[LDA] ZrNiGe2 (space group Pmn21): DOS near E_F (about ±0.2 eV) = 0.387 states/eV per atom
[PBEsol] ordered WGe0.5Si1.5 (space group Amm2, No. 38), (100)-plane biaxial strain: -1.5%: DOS near E_F (about ±0.2 eV) = 0.097 states/eV per atom, energy difference ΔE with respect to the unstrained lattice = 12.07 meV per atom, ⟨σ_∥⟩ (tension positive) = -9.283 GPa
[PBE] rock-salt ScN (space group Fm-3m): DOS near E_F (about ±0.2 eV) = 0.024 states/eV per atom
[WC] MnSnO3 (space group R3c) (remark: doubtful): DOS near E_F (about ±0.2 eV) = 0.085 states/eV per atom
[PBE] Hf2P (hafnium phosphide) (space group P-62m, No. 189), (0001)-plane biaxial strain: +3%: DOS near E_F (about ±0.2 eV) = 0.867 states/eV per atom
[vdW-DF2] GeSSe, freestanding sheet: DOS near E_F (about ±0.2 eV) = 0.255 states/eV per atom
[PBE] intermetallic Cd2Bi (space group Fd-3m, No. 227): DOS near E_F (about ±0.2 eV) = 0.471 states/eV per atom
[r²SCAN] C11b HfPd2: DOS near E_F (about ±0.2 eV) = 0.563 states/eV per atom, mean Fermi speed = 4.388 10⁵ m/s
[PBE] D03 Fe3Ga (space group Fm-3m): DOS near E_F (about ±0.2 eV) = 0.816 states/eV per atom, mean Fermi speed = 2.617 10⁵ m/s, spin polarization P close to the Fermi level = -39.93 %, largest on-site spin moment = 2.387 Bohr magnetons [experimental value: ordered moment 1.7 μB (for Fe)]
[optB88-vdW] AlGaCuS4, sheet: DOS near E_F (about ±0.2 eV) = 0.330 states/eV per atom
[PBEsol] tetragonal MoB, (100)-plane biaxial strain: +3%: DOS near E_F (about ±0.2 eV) = 0.371 states/eV per atom, energy difference ΔE with respect to the unstrained lattice = 34.59 meV per atom, ⟨σ_∥⟩ (tension positive) = 17.31 GPa
[LAK] NbN (niobium nitride) (space group Fm-3m, No. 225): DOS near E_F (about ±0.2 eV) = 0.491 states/eV per atom
[r²SCAN] Ti2MoNbRu4 (space group Pmmm), -1.2% biaxial strain in the (100) plane: DOS near E_F (about ±0.2 eV) = 0.751 states/eV per atom, energy difference ΔE with respect to the unstrained lattice = 5.916 meV per atom, ⟨σ_∥⟩ (tension positive) = -5.313 GPa
[r²SCAN] intermetallic NaAu5 (space group P6/mmm, No. 191): DOS near E_F (about ±0.2 eV) = 0.194 states/eV per atom
[PBEsol] ZrNb2N3 (space group I4/mmm): DOS near E_F (about ±0.2 eV) = 0.428 states/eV per atom
[PBE] Rb2CdHfSe4 (rubidium cadmium hafnium selenide) (space group P-6m2, No. 187), (0001)-plane biaxial strain: +1.5% (remark: doubtful): DOS near E_F (about ±0.2 eV) = 0.566 states/eV per atom